First-principles data

According to r²SCAN, CrCoGe (P-62m) (remark: doubtful: it relaxed to a cell whose proportions differ from the given one's by over 8%) has a heat of formation of -0.11 eV per atom. According to MS2, TiAl3-type Pd3In (I4/mmm) has a calculated energy band gap of 0.00 eV. According to r²SCAN, Hf6SnBi2 (P-62m) has a c$_{33}$ of 161.3 GPa, a c$_{44}$ of 46.09 GPa, a Poisson's ratio (Voigt–Reuss–Hill average) of 0.351, a longitudinal wave velocity of the polycrystalline aggregate of 3.588 km/s, a polycrystalline transverse sound velocity of 1.718 km/s and an elastic Debye temperature θ$_{D}$ of 202.9 K. According to PET-OMAD-S (machine-learned potential), hexagonal Mo$_{2}$In$_{2}$C (P6$_{3}$/mmc, no. 194) has a c$_{44}$ of 27.17 GPa, a Poisson's ratio (Voigt–Reuss–Hill average) of 0.339, a longitudinal wave velocity of the polycrystalline aggregate of 4.652 km/s, a polycrystalline transverse sound velocity of 2.298 km/s and an elastic Debye temperature θ$_{D}$ of 302.9 K. In the lab, InN (F-43m) shows a highest zone-centre phonon of 457 cm⁻¹ (film, Raman scattering). According to GFN1-xTB (tight binding), rock salt indium nitride (Fm$\bar{3}$m, no. 225) (remark: without LO-TO splitting) has a highest-frequency Γ mode without LO–TO splitting of 257 cm^-1. At the MACE-MPA-0 (machine-learned potential) level, rhombohedral Ag$_{4}$Al (R$\bar{3}$m, no. 166) (on the lattice of Ag4Sn) shows a c$_{44}$ of 12.82 GPa, a Poisson's ratio (Voigt–Reuss–Hill average) of 0.336, a longitudinal wave velocity of the polycrystalline aggregate of 2.691 km/s, a polycrystalline transverse sound velocity of 1.336 km/s and an elastic Debye temperature θ$_{D}$ of 164.7 K. According to GGA-PBEsol, CdGe3Se2Te2 (R3m) (remark: doubtful: the gap is so narrow that the bands may be inverted) has an electron band mass of 0.12 mₑ. According to GGA-PBEsol, rhombohedral Hf$_{2}$InN (R3m, no. 160) has a DOS near E$_{F}$ (about ±0.2 eV) of 0.375 states/eV per atom and a Fermi velocity averaged over the Fermi surface of 4.612 10⁵ m/s. According to GGA-PBEsol, NaPuCO5 (P63/mmc) (+2.4% equibiaxial strain in (11-20)) (remark: doubtful) has an electron band mass of 4.81 mₑ. At the SevenNet-l3i5 (machine-learned potential) level, FeCo4In5 (P4/mmm) (+1.6% uniaxial strain along [110], other dimensions held) shows an energy relative to the unstrained structure of 2.391 meV/atom and a uniaxial stress σ (positive in tension) of 3.021 GPa. At the r²SCAN level, monoclinic Ti$_{6}$C$_{3}$S$_{2}$ (C2/m, no. 12) (+1% biaxial strain in the (100) plane) shows a lattice parameter a of 5.456 Å, a unit-cell parameter b of 9.590 Å, a c-axis lattice parameter of 5.929 Å, a ρ$_{calc}$ of 4.374 g/cm3, an avg. NN distance r$_{NN}$ of 2.170 Å and a shortest C–neighbor distance in the first coordination shell of 2.084 Å. According to SG4, orthorhombic Y$_{3}$Co (Cmcm, no. 63) (at 6 GPa) has a DOS near E$_{F}$ (about ±0.2 eV) of 1.212 states/eV per atom. According to EAM (force field), monoclinic AuAg (P2$_{1}$/m, no. 11) has a Hill shear modulus of 33.38 GPa, a Hill Young's modulus E$_{H}$ of 92.37 GPa, a Poisson's ratio (Voigt–Reuss–Hill average) of 0.384, a longitudinal wave velocity of the polycrystalline aggregate of 3.430 km/s, a polycrystalline transverse sound velocity of 1.491 km/s and an elastic Debye temperature θ$_{D}$ of 195.5 K. Experimentally, PdCu (Pm-3m) has a formation enthalpy of -25.3 kJ/mol. According to AM05, rhombohedral PdCu (R$\bar{3}$m, no. 166) (remark: doubtful: it includes the strain energy of another functional's geometry) has a heat of formation of -0.06 eV per atom. According to r²SCAN, Ta2Al3 (I4/mmm) has a ρ$_{calc}$ of 8.929 g/cm3, an avg. NN distance r$_{NN}$ of 2.822 Å, a lattice parameter a of 2.822 Å, a c-axis lattice parameter of 20.68 Å and a mean distance between the aluminum site and the 12 closest atoms of 2.857 Å. Measurements on CO2 (Pa-3) find a volume of 14.82 Å³/atom (150 K, diffraction). According to MACE-MPA-0+D3(BJ) (machine-learned potential), carbon dioxide phase III has a cell volume per atom of 16.8 Å³ per atom.